Computed values

Compound & Symmetry & experimental value & Method & Remark & Volume [Å³ per atom] \\
\hline
PbFCl-type lanthanum oxyiodide & P4/nmm, no. 129 & volume 26.12 Å³/atom (diffraction) & PET-OMat-S+D3(BJ) (machine-learned potential) & doubtful: it relaxed to a cell whose proportions differ from the given one's by over 8% & 25.6 \\